Simulation summary

According to GGA-PBE, Hf₅As₅O₂ (C2/m) has a density of states within about 0.4 eV of the Fermi level of 0.390 states/eV per atom.
According to PBE+D3(BJ), ZrW₃S₄Se₄ (P3m1) has a density of states within about 0.4 eV of the Fermi level of 0.198 states/eV per atom.
At the PBE+D3(BJ) level, WMo2ReS8 (P3m1) (-0.5% biaxial strain in the (0001) plane) shows a density of states within about 0.4 eV of the Fermi level of 0.252 states/eV per atom, a largest spin moment on one atom of 0.000 μB, an energy relative to the unstrained cell of 0.557 meV/atom and a mean in-plane stress, positive in tension of -0.987 GPa.
At the GGA-PBEsol level, Ni₆FePt (Cmmm) shows a density of states within about 0.4 eV of the Fermi level of 1.181 states/eV per atom, a spin polarisation near the Fermi level of -50.62 % and a largest spin moment on one atom of 2.819 μB.
According to r²SCAN, Sr3HfMn2O9 (P4/mmm) (remark: not the ground state) has a density of states within about 0.4 eV of the Fermi level of 0.230 states/eV per atom, a spin polarisation near the Fermi level of 12.65 % and a largest spin moment on one atom of 2.812 μB.
According to r²SCAN+rVV10, Al₂Nb₃Hf₃C₄ (P3m1) (P = 8 GPa) has a density of states within about 0.4 eV of the Fermi level of 0.293 states/eV per atom.
According to GGA-PBEsol, CuGe₂Zn₃O₆ (P4mm) (P = 6 GPa) (remark: doubtful) has a density of states within about 0.4 eV of the Fermi level of 0.154 states/eV per atom.
According to RPBE, YMg (P6̄m2) has a density of states within about 0.4 eV of the Fermi level of 1.165 states/eV per atom, a shear modulus (Hill average) of 14.32 GPa, a Young's modulus (Hill average) of 37.42 GPa, an energy relative to the CsCl type structure of 150.1 meV/atom, a Poisson's ratio (Hill average) of 0.307 and a longitudinal speed of sound in a polycrystal of 4.027 km/s. In experiments on YMg (Pm-3m), the shear modulus is 26.8 GPa (Voigt average from measured stiffnesses).
According to LDA, V₄TiSi₃ (I4/mcm) (biaxial ε∥ = -3%, (001) plane) (remark: doubtful: the average over energy may be far from the value at the Fermi level itself, and can even change the other way) has a density of states within about 0.4 eV of the Fermi level of 0.869 states/eV per atom.
At the LDA level, CoKF₃ (P4/mmm) (P = 1.5 GPa) shows a density of states within about 0.4 eV of the Fermi level of 0.700 states/eV per atom and a largest spin moment on one atom of 2.490 μB. Experimentally, CoKF3 (P4/mmm) at ambient pressure has an ordered moment of 3.33 μB (powder, for Co, neutron diffraction).
According to r²SCAN, Ag5CuSn2 (P21/m) has a density of states within about 0.4 eV of the Fermi level of 0.242 states/eV per atom.
At the r²SCAN+rVV10 level, PdCoRu₂Si₈ (P2/m) shows a density of states within about 0.4 eV of the Fermi level of 0.378 states/eV per atom.
According to GGA-PBE, Ti₁₁MgSi₈ (P4/m) (+1.6% biaxial strain in (001), no Poisson relaxation) has a density of states within about 0.4 eV of the Fermi level of 0.767 states/eV per atom, an energy relative to the unstrained cell of 6.796 meV/atom and a mean in-plane stress, positive in tension of 5.070 GPa.
According to PBE+D3(BJ), TaTe₂ (Pa3̄) has a density of states within about 0.4 eV of the Fermi level of 1.191 states/eV per atom and an energy relative to the C2/m structure of 435.8 meV/atom.
According to r²SCAN, VNbCe₂O₈ (I4̄) (remark: doubtful) has a density of states within about 0.4 eV of the Fermi level of 0.399 states/eV per atom and a spin polarisation near the Fermi level of 98.60 %.
According to GGA-PBE, PbVCSn (P3m1) (in the unit cell of PbSiCSn) has a density of states within about 0.4 eV of the Fermi level of 0.573 states/eV per atom.
At the GGA-PBEsol level, ordered Zr₀.₈Hf₀.₂Se₂ (Immm) shows a density of states within about 0.4 eV of the Fermi level of 0.691 states/eV per atom.
According to r²SCAN, Te3MoO12 (Pmm2) (on the lattice of W3MoO12) has a density of states within about 0.4 eV of the Fermi level of 0.117 states/eV per atom.
At the GGA-PBEsol level, Ta2MoC3 (C2/m) (-0.75% uniaxial strain along [001]) shows a density of states within about 0.4 eV of the Fermi level of 0.394 states/eV per atom, an energy relative to the unstrained cell of 0.910 meV/atom and a uniaxial stress, positive in tension of -3.625 GPa.
According to AM05, Co2Zn11 (I-43m) (remark: doubtful) has a density of states within about 0.4 eV of the Fermi level of 0.410 states/eV per atom.
According to r²SCAN+D3(BJ), In₇Cu₂Ag₂Au (P2) (biaxial ε∥ = -3%, (001) plane) has a density of states within about 0.4 eV of the Fermi level of 0.331 states/eV per atom.
At the GGA-PBE level, WMoAl10 (P312) (-1% uniaxial strain along [11-20]) shows a density of states within about 0.4 eV of the Fermi level of 0.186 states/eV per atom, an energy relative to the unstrained cell of 1.127 meV/atom and a uniaxial stress, positive in tension of -2.292 GPa.
At the GGA-PBE level, NaSb3O9 (P6/mmm) (+1% biaxial strain in the (0001) plane) (remark: doubtful) shows a density of states within about 0.4 eV of the Fermi level of 0.526 states/eV per atom.
According to GGA-PBE, LaFeS3 (R3m) (at 3 GPa) has a density of states within about 0.4 eV of the Fermi level of 0.632 states/eV per atom and a largest spin moment on one atom of 2.326 μB.